At the PBE+D3(BJ) level, As2 Ge1 Pb1 (#8) shows a cell volume per atom of 25.3 Å3/atom. According to r2SCAN+D3(BJ), In4TeSeS2 (Pm) has a cell volume per atom of 29.6 Å3/atom. At the GGA-PBEsol level, As1 P1 Sn1 Zn1 (#9) shows a cell volume per atom of 23.6 Å3/atom. At the GGA-PBEsol level, Co1 Ni1 Pt1 (#156) shows a cell volume per atom of 12.3 Å3/atom. According to GGA-PBE, Al1 Ga1 In1 N3 (#8) has a cell volume per atom of 12.7 Å3/atom. According to PW91, Pb2 Se1 Te1 (#123) has a cell volume per atom of 32.6 Å3/atom. At the PBE+D3(BJ) level, 3R-NbSe2 (R3m) shows a cell volume per atom of 20.9 Å3/atom. Experimentally, NbSe2 (R3m) has a volume of 21.62 Å³/atom (diffraction). According to GGA-PBE, HfZrO4 (C2/m) has a cell volume per atom of 11.0 Å3/atom.